Simulation summary

With DFT (PBEsol), we obtain for PbRuF<sub>6</sub> (space group R-3) (lattice fixed to that of PbMnF<sub>6</sub>) a lowest ω<sub>opt</sub>(Γ) (< 0 if imaginary) of 88.28 cm^-1. With BEEF-vdW, we obtain for rock salt SnTe (+2% strain applied along the [110] axis) (remark: doubtful: so small a gap may close between the k-points) a theoretical E<sub>g</sub> of 0.1 eV. As measured, unstrained SnTe (NaCl type, Fm-3m) has a band gap of 0.3 eV. With HSE06 hybrid DFT, we obtain for LiAgGa<sub>2</sub>S<sub>4</sub> (space group I-42m) ((001)-plane biaxial strain: -1.2%) a lowest ω<sub>opt</sub>(Γ) (< 0 if imaginary) of 62.37 cm^-1. With r2SCAN meta-GGA, we obtain for K<sub>2</sub>MgGeSe<sub>4</sub> (space group I-42m) a lattice parameter a of 8.068 Å, a unit cell dimension c of 6.675 Å, a density of 3.753 g/cm³, a mean nearest-neighbour (NN) spacing of 2.649 Å, a minimum first-shell distance around Mg of 2.612 Å and a maximum distance from Mg to its first-shell neighbors of 2.612 Å. Calculations on Mn<sub>2</sub>PtPd (space group P4/mmm) with PBEsol+DMFT (remark: not the ground state) yield a largest long-lived d-shell local moment in the paramagnetic state of 3.993 μ_B and a largest instantaneous d-electron local moment of 4.080 μ_B. With r2SCAN meta-GGA, we obtain for α-cristobalite SiO<sub>2</sub> ((100)-plane biaxial strain: +1%) an elastic strain energy of -0.001 meV per atom and a half-trace of the in-plane stress tensor (compression negative) of 0.412 GPa. Calculations on L12 TaCo<sub>3</sub> (ε<sub>biax</sub> = +1.5% in the (001) plane, all other strains zero) with HSE06 hybrid DFT (remark: without LO-TO splitting) yield a highest Γ-point phonon frequency of 296 cm^-1. Calculations on YHfB<sub>4</sub> (space group P6/mmm) with r2SCAN+rVV10 yield a ρ<sub>0λ</sub> along c of 15.52 10⁻¹⁶ Ω m². With HSE06 hybrid DFT, we obtain for ordered AuMg<sub>0.5</sub>Zn<sub>0.5</sub> (space group P4/mmm) a theoretical E<sub>g</sub> of 0.0 eV. Calculations on InSnSb (space group P3m1) (+1.5% strain applied along the [0001] axis) with OFR2 yield a theoretical E<sub>g</sub> of 0.0 eV. Calculations on zinc blende AlN (applied [001]–[110] shear of +2.4%) with PET-OMAD-S (machine-learned potential) yield an elastic strain energy of 3.066 meV per atom and a shear stress of 3.925 GPa. With DFT (PBEsol), we obtain for Ti3Mn (space group Immm) (at 1.5 GPa) a volume of 15 Å3/atom. With TPSSh, we obtain for tetragonal PbTiO<sub>3</sub> (space group P4mm) ((110)-plane biaxial strain: +2%) a theoretical E<sub>g</sub> of 2.6 eV. With DFT (PBEsol), we obtain for L12 TiAl3 (space group Pm-3m) a C<sub>44</sub> of 83.36 GPa, a Poisson's ratio (Voigt–Reuss–Hill average) of 0.227, a polycrystalline P-wave velocity of 7.808 km/s, a shear sound speed (polycrystalline) of 4.638 km/s and a Debye temperature derived from elastic moduli of 614.7 K. Experimentally, TiAl3 (I4/mmm) has a Poisson's ratio of 0.18. Experimentally, TiAl3 (I4/mmm) has a Debye temperature of 681 K (single crystal, 295 K, from elastic constants, ultrasonic velocities). Calculations on MgZn2WO6 (space group R3) with RPA@r2SCAN (remark: doubtful: it includes the strain energy of another functional's geometry) yield a ΔE<sub>f</sub> of -2.2 eV/atom. With DFT (PBEsol), we obtain for GaAl<sub>3</sub>P<sub>3</sub>Sb (space group Cm) (-2% strain applied along the [010] axis) (remark: without LO-TO splitting) a highest Γ-point phonon frequency of 423 cm^-1. Calculations on TiSi<sub>4</sub>C<sub>5</sub> (space group P3m1) with PBEsol+DMFT yield a largest long-lived d-shell local moment in the paramagnetic state of 0.049 μ_B and a largest instantaneous d-electron local moment of 1.466 μ_B. With SG4, we obtain for TlAlPAs (space group R3m) a G<sub>H</sub> of 30.90 GPa, a Young's modulus (Voigt–Reuss–Hill average) of 79.84 GPa, a C<sub>11</sub> of 113.1 GPa, a C<sub>12</sub> of 44.22 GPa and a C<sub>13</sub> of 35.75 GPa. With MACE-MPA-0 (machine-learned potential), we obtain for Y<sub>3</sub>GaO (space group Pm-3m) a volume of 21 Å3/atom. Calculations on Mg<sub>5</sub>ZnO<sub>6</sub> (space group P4/mmm) ((001)-plane biaxial strain: +2%) with DFT (PBEsol) yield a volume of 10 Å3/atom. With TM, we obtain for Ti<sub>5</sub>Al (space group Cmmm) a density of states N(E) averaged over approximately E<sub>F</sub> ± 0.2 eV of 1.243 states/eV per atom. Calculations on W<sub>3</sub>Ru (space group Pm-3n) (lattice fixed to that of Ta<sub>3</sub>Ru) with HSE12s yield a theoretical E<sub>g</sub> of 0.0 eV. With DFT (PBEsol), we obtain for PoO<sub>2</sub> (space group Fm-3m) ((001)-plane biaxial strain: +1%) (remark: without LO-TO splitting) a highest Γ-point phonon frequency of 455 cm^-1. Calculations on LaCoP (space group I4<sub>1</sub>md) ((001)-plane biaxial strain: -1.6%) with HSE06 hybrid DFT yield a density of states N(E) averaged over approximately E<sub>F</sub> ± 0.2 eV of 0.462 states/eV per atom, an elastic strain energy of 6.425 meV per atom and a half-trace of the in-plane stress tensor (compression negative) of -2.916 GPa.